Crystal & Symmetry & Case & Theory & Remark & Result & measured \\
\hline
Y$_6$AlGaSe$_4$ & C2/m & - & PET-MAD-S 1.6 (machine-learned potential) & - & formation energy per atom -1.6 eV atom⁻¹ & - \\
La$_3$Ga$_2$ & I4/mmm & - & HSEsol & - & DOS within ~0.2 eV of E$_F$ 0.973 states/eV per atom & - \\
MgZnSi2As4 & Pc & - & PBEsol+U & doubtful & electron band mass 0.13 mₑ & - \\
V2GaC & R3m & - & PET-OMat-S (machine-learned potential) & - & modulus of rigidity (Hill average) 118.0 GPa; Hill Young's modulus E$_H$ 284.9 GPa; C$_{11}$ 312.0 GPa; C$_{12}$ 69.50 GPa; C$_{13}$ 103.2 GPa; C$_{33}$ 286.2 GPa & - \\
Co$_2$SbAsSe$_2$ & P2$_1$ & - & PBEsol+U & - & electron band mass 1.35 mₑ & - \\
brownmillerite Sr$_2$In$_2$O$_5$ & Ima2 & +0.8% uniaxial strain along [100] & DFT (PBEsol) & without LO-TO splitting & highest optical phonon frequency at Γ 670 cm⁻¹ & - \\
2H-MoTe$_2$ & P6$_3$/mmc & +2% uniaxial strain along [0001] & r²SCAN+rVV10 & - & average volume per atom 26 A^3/atom & unstrained MoTe2 (P63/mmc): volume = 24.96 Å³/atom (diffraction) \\
MgVPO$_2$F$_8$ & Cm & - & HSE06+D3(BJ) & - & calculated energy gap 4.0 eV & - \\